{"formula": "Sn2S3Se", "sg": "Cm", "case": "-0.75% (100) biaxial strain", "xc": "PBE+D3(BJ)", "longest Se–X distance (X = first-shell neighbor) [Å]": 2.689, "out-of-plane strain normal to (100) [%]": 0.703}
{"formula": "Sc6GaN7", "sg": "Immm", "xc": "PBE", "average volume per atom [Å3/atom]": 11.3}
{"formula": "Li5HfP3", "sg": "C2/c", "case": "(001) plane strained biaxially by -2.4%, remaining dimensions unchanged", "xc": "PBE0@PBE", "calculated E_g [eV]": 2.32}
{"formula": "anti-NiAs-type niobium nitride", "xc": "r²SCAN", "ΔE_f [eV/atom]": -1.18, "expt.": "NbN (phase not stated): formation enthalpy = -236.4 kJ/mol, or -1.225 eV/atom (298.15 K)"}
{"formula": "La2O3", "sg": "P-3m1", "case": "-1.2% biaxial strain in the (10-10) plane", "xc": "LDA", "c-axis lattice parameter [Å]": 5.877, "ρ [g/cc]": 7.032, "mean nearest-neighbour distance [Å]": 2.394, "minimum first-shell coordination distance d_min of O [Å]": 2.334, "longest O–X distance (X = first-shell neighbor) [Å]": 2.716, "out-of-plane strain normal to (10-10) [%]": 1.383, "expt.": "La2O3 (P-3m1 lanthanum oxide): a = 3.937, c = 6.132 Å (powder XRD); unstrained La2O3 (P-3m1): density = 6.51 g/cm³ (theoretical full density)"}
{"formula": "calcium lanthanum sulfide", "sg": "I-42d", "xc": "r²SCAN", "average electron effective mass [m0]": 0.68}
{"formula": "Ti3Pd3GeSi2", "sg": "P-62m", "xc": "PET-OMat-S (machine-learned potential)", "shear modulus (VRH average) [GPa]": 60.43, "E_VRH [GPa]": 160.4, "elastic constant C11 [GPa]": 225.8, "elastic constant C12 [GPa]": 112.0, "elastic constant C13 [GPa]": 130.6, "elastic constant C33 [GPa]": 195.7}
{"formula": "CdZnS2", "sg": "P3m1", "xc": "PBEsol", "average volume per atom [Å3/atom]": 21.9}